Calculated properties

Hg2Mg3STe4 in R3m, uniaxial strain ∥ [1-100]: +3%, transverse dimensions constant; HSE06; theoretical minimum direct band gap: 1.038 eV; energy difference ΔE with respect to the unstrained lattice: 5.669 meV atom⁻¹; applied uniaxial stress (σ > 0 for tension): 1.847 GPa
scheelite-type lead tungstate in I41/a; LDA; theoretical minimum direct band gap: 3.362 eV; vs experiment: optical gap = 4.3 eV (exciton peak from polarized reflectivity)
K2SSeTeZn2 in Cm; HSE06; theoretical minimum direct band gap: 2.667 eV
Ga7N2P5 in I-4m2, +1.5% strain applied along the [001] axis; LDA; theoretical minimum direct band gap: 0.301 eV
K2O4PTl in Imm2; GW (G0W0@r2SCAN); theoretical minimum direct band gap: 5.839 eV; median of the energy distribution of optical transitions: 11.83 eV
GaInN2 in P3m1; HSE06@PBE; theoretical minimum direct band gap: 1.232 eV; vs experiment: In0.5Ga0.5N (alloy, wurtzite, P63mc): band gap = 1.75 eV (film, 295 K, optical absorption)
spinel zinc gallate, (001) in-plane biaxial strain of +1.5%, no out-of-plane cell relaxation; LDA; theoretical minimum direct band gap: 2.452 eV
C13H17I2N5O2Pt in P-1; HSE06+D3(BJ); theoretical minimum direct band gap: 2.879 eV; directional harmonic mean hole mass ⟨1/m_h*⟩⁻¹: 4.791 m0
semseyite (Pb9S21Sb8); HSE06; theoretical minimum direct band gap: 2.341 eV; vs experiment: band gap = 1.5 eV (powder, diffuse reflectance absorption edge)
Bi4Rb4TiZr in I222; HSE06; theoretical minimum direct band gap: 0.651 eV; G_H: 5.95 GPa; Hill Young's modulus E_H: 15.77 GPa; isotropic Poisson ratio (VRH): 0.325; longitudinal wave velocity of the polycrystalline aggregate: 2.160 km s⁻¹; aggregate shear-wave velocity V_S: 1.101 km s⁻¹
bronze-phase titanium dioxide, +0.5% strain applied along the [100] axis; HSE06; theoretical minimum direct band gap: 4.540 eV; vs experiment: unstrained TiO2 (anatase, I41/amd): smallest direct gap = 3.5 eV
C18H4Cl4N4S4 in P-1, under 1 GPa pressure; r2SCAN+D3(BJ); theoretical minimum direct band gap: 1.342 eV
C18H10Cl2O2S2 in P-1, uniaxial strain ∥ [100]: -3.6%, transverse dimensions constant; HSE06+D3(BJ); theoretical minimum direct band gap: 1.990 eV; vs experiment: unstrained C18H10Cl2O2S2 (P-1): optical gap = 2.08 eV (295 K, optical spectroscopy)
CaH4K2 in I4/mmm; LDA; theoretical minimum direct band gap: 3.184 eV
Kr in Fm-3m; rVV10; theoretical minimum direct band gap: 6.765 eV; vs experiment: Kr (solid, Fm-3m): band gap = 11.7 eV (from Wannier series limit, n=2 and 3 lines, optical exciton series)
CuAu-ordered copper indium sulfide in P-4m2, +0.8% biaxial strain parallel to (001); r2SCAN; theoretical minimum direct band gap: 0.316 eV; vs experiment: unstrained CuInS2 (chalcopyrite, I-42d): band gap = 1.53 eV (300 K)
CaSrTe4 in P4/nbm, +1.6% strain applied along the [110] axis; HSE06; theoretical minimum direct band gap: 1.737 eV; energy difference ΔE with respect to the unstrained lattice: 2.337 meV atom⁻¹; applied uniaxial stress (σ > 0 for tension): 1.431 GPa
CuS2Y in C2/m; HSE06; theoretical minimum direct band gap: 2.549 eV
TlSbP2S6 in P21; M05; theoretical minimum direct band gap: 3.827 eV; vs experiment: band gap = 2.34 eV (powder, diffuse reflectance)
Ag2Cl6KSb in R3; LDA; theoretical minimum direct band gap: 2.754 eV
Al2Cu3GaSe6 in C2; r2SCAN0; theoretical minimum direct band gap: 2.546 eV
AlGa4NP4 in P1; HSE06; theoretical minimum direct band gap: 2.561 eV
Ba2CPNIBr in Pm; LDA; theoretical minimum direct band gap: 2.702 eV
C8H8I4 in P21/c, on the lattice of C8H8Br4; HSEsol+SOC; theoretical minimum direct band gap: 3.393 eV; directional harmonic mean hole mass ⟨1/m_h*⟩⁻¹: 1.044 m0